At the DFT-PBEsol level, LuRe2OsSi2 (Amm2, No. 38) shows a calculated band gap of 0.00 eV.
According to DFT-r2SCAN, WMn (Pm-3m, No. 221) has a formation energy of 0.27 eV/atom.
According to DFT-r2SCAN, RhAsO4 (I41md, No. 109) has a calculated least direct gap of 0.52 eV.
According to DFT-r2SCAN, CaLaNi2C4 (Amm2, No. 38) has a volume of 13.2 Å³/atom.
Experiment gives LiInS2 (Pna21) a volume of 22.43 Å³/atom (diffraction). At the DFT-r2SCAN level, LiInS2 (Cm, No. 8) shows a volume of 22.8 Å³/atom.
According to r²SCAN+rVV10, HgAu2S2 (Cmce, No. 64) has a magnetic moment of 0.00 μB/atom.
At the r²SCAN+rVV10 level, LiAl2Br6Cl (P21, No. 4) shows a magnetic moment of 0.00 μB/atom.
At the r²SCAN+rVV10 level, AgScSe2 (P-3m1, No. 164) shows a volume of 21.5 Å³/atom.